Computed values

Within r²SCAN, of the electrons alone, at long wavelengths, monoclinic Ca(SCN)2 (C2/m, #12) is found to have a birefringence of 0.562 and a refractive index of 1.878.
Li2MgHfF8 (I-4) (temperature: 300) was studied in Boltzmann equation in PET-MAD, on a structure that the potential relaxed and DFT didn't, where its share of the lattice thermal conductivity that is tunnelling between modes at 300 K by the Boltzmann equation in a learned potential equals 36 %, its share of the heat-carrying phonons' scattering that is by four-phonon collisions at 300 K by the Boltzmann equation in a learned potential equals 11 % and its free path beyond which half of the heat is carried at 300 K by the Boltzmann equation in a learned potential equals 4.1 nm.
NeCs2PdBr6 (Fm-3m) was studied in hybrid DFT (HSE06), where its theoretical least direct gap equals 1.90 eV.
Within DFT (r2SCAN), tetragonal NbMoGe4 (P4/mmm, #123) is found to have a magnetic moment of 0.0 μB/atom.
Within DFT (r2SCAN), rhombohedral As3P (R-3m, #166) is found to have a volume of 28 Å³/atom.
Within DFT (PBEsol), rhombohedral Th2CPo (R-3m, #166) is found to have a resistivity at 300 K of a square wire 8 nm wide of 70.8 μΩ cm.
demicheleite-(I) (BiSI) was studied in r²SCAN+rVV10, where its density equals 6.59 g/cm³, its energy above competing phases equals -21 meV/atom and its cohesive energy equals 2.86 eV/atom. Experiment gives BiSI (Pnma) a density of 6.75 g/cm³ (paraelectric phase I, X-ray density).
β-Mn-type Mo3Al2C was studied in DFT (r2SCAN), where its density equals 7.30 g/cm³, its energy above competing phases equals 61 meV/atom, its cohesive energy equals 5.48 eV/atom and its states at Fermi level equals 0.61 per eV per atom.
tetragonal Cs2PtF4 (P4/mmm, #123) was studied in r²SCAN+rVV10, where its volume equals 24 Å³/atom.
Within hybrid DFT (HSE06), ZnS (P42/mnm) is found to have a theoretical least direct gap of 3.42 eV, a density of 3.85 g/cm³ and an energy above competing phases of 44 meV/atom. In the lab, ZnS (phase not stated) shows a density of 4.087 g/cm³ (298 K). In the lab, ZnS (sphalerite, F-43m) shows a band gap of 3.8 eV (p-type).
hexagonal BaTiS3 (P63/mmc) was studied in r²SCAN+rVV10, where its volume equals 23 Å³/atom. In experiments on it, the volume is 22.92 Å³/atom (diffraction).
Within DFT (r2SCAN), tetragonal MnRh2H (I-4m2, #119) is found to have a root-mean-square Fermi velocity of 3.22 10⁵ m/s and an excess of the majority spin's squared plasma frequency over the minority's of 0.0 eV².
Within DFT (r2SCAN), PbS (P4/m) is found to have a volume of 29 Å³/atom. Experimentally, PbS (Fm-3m) has a volume of 25.91 Å³/atom (150 K, diffraction).
orthorhombic ZrPtAl (Pnma, #62) was studied in DFT (r2SCAN), where its width of the hyperbolic range of photon energy equals 0.00 eV, its chroma C* equals 5, its lightness L* equals 75, its redness a* equals 1, its yellowness b* equals 5 and its least plasma energy over polarisations equals 2.75 eV.
orthorhombic BaCu3InS4 (Ama2, #40) was studied in hybrid DFT (HSE06), where its theoretical least direct gap equals 2.01 eV, its density equals 4.93 g/cm³ and its energy above competing phases equals 2 meV/atom. As measured, BaCu3InS4 (Ama2) has a band gap of 2.02 eV (UV-vis diffuse reflectance).
Within r²SCAN, from the Fermi surface, RePt4 (I4/m) is found to have a mean plasma frequency of 3.99 eV.
cubic Cs2ZrF6 (Fm-3m, #225) was studied in DFT (r2SCAN), where its magnetic moment equals 0.0 μB/atom.
Within DFT (PBEsol), Heusler Ru2TiAl is found to have a logarithmic mean energy of the phonons that couple of 22.0 meV, a London penetration depth without defects of 49 nm, a coherence length without defects of 215 nm, a spread of the superconducting gap over the Fermi surface of 65 % and a product of λ and the phonons' mean square energy of 294 meV².
Within DFT (r2SCAN), orthorhombic LiLuO2 (Pnma, #62) is found to have a volume of 12 Å³/atom.
Within hybrid DFT (HSE06), Si3AsP2Cl3 (P31m) is found to have a theoretical least direct gap of 3.56 eV.
ScVO2(SeO3)2 (P21/c) was studied in r²SCAN+rVV10, where its formation energy equals -2.0 eV/atom.
monoclinic BaHSCl (C2/m, #12) was studied in the Bethe-Salpeter equation (on r²SCAN's bands), where its total oscillator strength of the first bright exciton equals 0.19 per nm³, its height of the lowest singlet exciton above the lowest triplet equals 353.3 meV, its binding energy of the lowest singlet exciton by the Bethe-Salpeter equation equals 1.520 eV and its height of the first bright exciton above the lowest singlet equals 304 meV.
Within DFT (r2SCAN), orthorhombic LiMoO3 (Imm2, #44) is found to have an energy above competing phases of 77 meV/atom and a states at Fermi level of 0.25 per eV per atom.
tetragonal ordered In0.5Ga0.5S (I4/mcm, #140) was studied in optB86b-vdW, where its formation energy equals -0.6 eV/atom.
MgAuCd (I4mm) (wavelength: 350, thickness: 10) was studied in PBEsol, for the best-conducting or the mean polarisation, where its energy of the lowest plasmon for the best-conducting or the mean polarisation equals 8.66 eV.
orthorhombic NaGeNSe (Pca21, #29) was studied in r²SCAN+rVV10 with independent particles and HSE06's gap, at 589 nm, where its birefringence at 589 nm, if that lies below the direct gap equals 0.296 and its refractive index at 589 nm, if that lies below the direct gap equals 2.28.
Within r²SCAN+rVV10, K2BiCuCl6 (R3) is found to have a magnetic moment of 0.0 μB/atom.
α-BaB2O4 was studied in DFT (r2SCAN), where its magnetic moment equals 0.0 μB/atom.
TiP-type ZrAs was studied in r²SCAN, with a core hole, where its mean Zr 3d5/2 binding energy with a core hole equals 179.75 eV and its range of the Zr 3d5/2 binding energies over the sites equals 0.00 eV.
Within r²SCAN+rVV10, hexagonal Ba2GaAlGe2 (P-6m2, #187) is found to have a volume of 28 Å³/atom.
Within DFT (PBE), tetragonal Nb2RhH2 (I4/mmm, #139) is found to have a volume of 11 Å³/atom.
NaCl-type PaN was studied in DFT (r2SCAN), where its magnetic moment equals 0.0 μB/atom.